Mg2CdZnO4 (space group R-3m), (11-20) surface, 4.6 Å film | PBE+D3(BJ) | calculated band gap 0.00 eV
chalcopyrite InAgS2, (110) surface plane, 8.4 Å slab | r²SCAN | calculated band gap 1.61 eV; vs lab value: bulk InAgS2 (chalcopyrite, I-42d): band gap = 1.9 eV (298 K, low-temperature form)
SnPb2Se3 (space group #71), (100) surface plane, 8.5 Å slab | r²SCAN | calculated band gap 1.18 eV; vs lab value: SnPb2Se3 (alloy, Fm-3m): band gap = 0.1 eV (film, doped, 2 K, infrared Landau-level magneto-spectroscopy)
PbSnS2 (space group R-3m), (10-10) surface, 7.1 Å film | GGA-PBE | calculated band gap 0.74 eV; vs lab value: bulk PbSnS2 (Pnma): optical gap = 1.05 eV
InGa2AlSb2As2 (space group Cm) | HSE06@PBE | calculated band gap 0.66 eV
Pt2NiTe3 (space group C2/m) | GGA-PBE | calculated band gap 0.00 eV
t-HfO2, (100) surface plane, 9.0 Å slab | r²SCAN | calculated band gap 3.72 eV; vs lab value: HfO2 (phase not stated): band gap = 6.0 eV (gate dielectric)
Te (space group #221) | GGA-PBE | calculated band gap 0.00 eV; vs lab value: Te (P3121): band gap = 0.33 eV (298 K)
GeTe, (11-20) film, about 10 Å thick, with Sn for the outermost Ge | GGA-PBEsol (remark: doubtful: the gap is so narrow that the bands may be crossed or inverted) | calculated band gap 0.11 eV
rh-In2O3 | GW (G₀W₀@PBE) | calculated band gap 2.04 eV; vs lab value: optical gap = 3.7 eV (corundum (α))
LiCsCl2 (space group #129) | HSE06+D3(BJ) | calculated band gap 6.34 eV
AlZn (space group #166), (11-20) surface plane, 4.3 Å slab | PBE+D3 | calculated band gap 0.00 eV
SnO2 (space group #154), (0001) surface plane, 8.5 Å slab | HSE06@PBE | calculated band gap 3.31 eV; vs lab value: SnO2 (phase not stated): band gap = 3.5 eV (approximate value, undoped n-type)
HfSiO4 (space group #141), (110) surface plane, 7.0 Å slab | PBE0@PBE | calculated band gap 6.85 eV; vs lab value: bulk HfSiO4 (amorphous): band gap = 6.0 eV
CdSe (space group Fm-3m), (001) surface, 14.3 Å film | PBEsol+D3(BJ) | calculated band gap 0.00 eV; vs lab value: bulk CdSe (phase not stated): band gap = 1.8 eV (300 K, direct; wurtzite or zinc blende not distinguished)
InGaO3 (space group #155) | GGA-PBEsol | calculated band gap 1.62 eV; vs lab value: InGaO3 (β-Ga2O3 type, C2/m): band gap = 3.3 eV (approximate)